DFT-PBE predicts that Fe3CoPd4Ni4 (Pmm2, #25) has a density of states within about 0.4 eV of the Fermi energy of 0.845 states/eV per atom, a spin polarisation near the Fermi level of -61.15 % and a highest spin moment of any atom of 3.076 μ_B.

BLYP predicts that BaCaZr2O6 (Amm2) has a formation energy per atom of -3.5 eV/atom.

PBE+SOC predicts that a sheet of SnSSe (+3% biaxial strain in its plane) has a computed lowest direct bandgap of 1.331 eV.

LAK gives a sheet of Bi2Se3 a computed lowest direct bandgap of 1.781 eV.

DFT-r2SCAN gives Cu2S (Pn-3m, #224) (+1.5% biaxial strain in the (001) plane) a strain energy of 0.205 meV atom⁻¹ and a mean in-plane normal stress in the tension-positive convention of 0.119 GPa.

DFT-PBEsol gives Cd3P2 (P-3m1, #164) a formation energy per atom of 0.0 eV/atom. Experiment gives Cd3P2 (P42/nmc) a formation enthalpy of -113 kJ/mol (298 K).

DFT-PBEsol gives BeZnSeTe (P3m1, #156) (+3% biaxial strain in the (0001) plane) a directionally averaged hole effective mass (harmonic mean) of 0.293 m₀, a strain energy of 13.82 meV atom⁻¹ and a mean in-plane normal stress in the tension-positive convention of 3.333 GPa.

GFN1-xTB (tight binding) gives NiSi2 (Fm-3m) (+2.4% uniaxial strain along [001]) an atomic volume of 15 Å³ per atom. Measurements on unstrained NiSi2 (Fm-3m) find a volume of 13.17 Å³/atom (diffraction).